First-principles data

Formula & Space group & Case & Theory & Remark & Computed band-gap energy [eV] & expt. \\
\hline
LuB$_{2}$C$_{2}$ & P4/mbm & shear strain of +4.5% between the [110] and [001] directions & DFT (PBEsol) & - & 0.00 & unstrained LuB2C2 (phase not stated): band gap = 0 eV (a metal, no gap) \\
CaTiGe2O7 & C2 & -0.5% biaxial strain in the (001) plane & HSE06 hybrid DFT & - & 5.01 & - \\
Cd2GeSe4 & I-4 & - & DFT (PBEsol) & - & 0.87 & - \\
Ir$_{2}$ScHf & P4$_{2}$/mmc & - & HSE06 hybrid DFT & - & 0.00 & - \\
InAu$_{2}$ & P6$_{3}$/mmc & - & sX-LDA & - & 0.00 & - \\
orthorhombic beryllium silicon nitride & - & uniaxial strain ∥ [010]: -2.4%, transverse dimensions constant & DFT (PBEsol) & - & 4.74 & - \\
Hg3PbTe4 & Pm-3m & - & TM & - & 0.00 & - \\
Fe2P2O7 & P21/c & - & r2SCAN0 & - & 5.28 & - \\
Al$_{5}$Rh$_{2}$Ti & Cm & uniaxial strain ∥ [001]: +1.6%, transverse dimensions constant & HSE06 hybrid DFT & - & 0.00 & - \\
Lu2O & P-3m1 & - & HSE06 hybrid DFT & - & 0.00 & - \\
ZrSnS2Se2 & - & sheet, -1% biaxial strain in its plane & r2SCAN meta-GGA & doubtful: the gap is so narrow that the bands may be crossed or inverted & 0.13 & - \\
manganese monogermanide (MnGe) & P6/mmm & - & r2SCAN meta-GGA & - & 0.00 & MnGe (P213): band gap = 0 eV (a metal, no gap) \\
Zn$_{2}$Pt$_{3}$Mg$_{3}$ & Immm & - & TASK & - & 0.00 & - \\
Zr$_{2}$N$_{2}$Te & P$\bar{3}$m1 & uniaxially strained by +1.5% along [11$\bar{2}$0] & DFT (PBEsol) & - & 0.00 & - \\
In5Br4I & C2/m & - & DFT (PBEsol) & - & 0.77 & - \\
C4H7I2NTe2 & Cc & - & DD-r2SCANH+SOC & - & 2.97 & - \\
MoZr$_{2}$C$_{2}$ & P$\bar{6}$m2 & - & DFT (PBEsol) & - & 0.00 & - \\
NiZr$_{2}$HfSi$_{4}$ & Pm & -2.25% (010) biaxial strain & MS2 & - & 0.00 & - \\
diantimony tritelluride (Sb$_{2}$Te$_{3}$) & R$\bar{3}$m & - & HSE12s & - & 0.00 & Sb2Te3 (phase not stated): band gap = 0.3 eV (thermal gap, slowly crystallized samples; zero gap also reported) \\
CaTeO4 & I41/a & - & HSE06@PBE & - & 3.87 & - \\
beryllium diphosphide (BeP$_{2}$) & P2$_{1}$/c & under 5 GPa & DFT-LDA & - & 0.85 & - \\
2H-tungsten(IV) sulfide & P6$_{3}$/mmc & shear strain of +1.2% between the [11$\bar{2}$0] and [1$\bar{1}$00] directions & HSE06+D3 & - & 1.67 & unstrained WS2 (P63/mmc): band gap = 1.4 eV (indirect, bulk) \\
Ti$_{5}$Se$_{4}$ & I4/m & under 5 GPa & SOGGA & - & 0.00 & - \\
Ti7Cr6 & R-3m & - & r2SCAN+rVV10 & - & 0.00 & - \\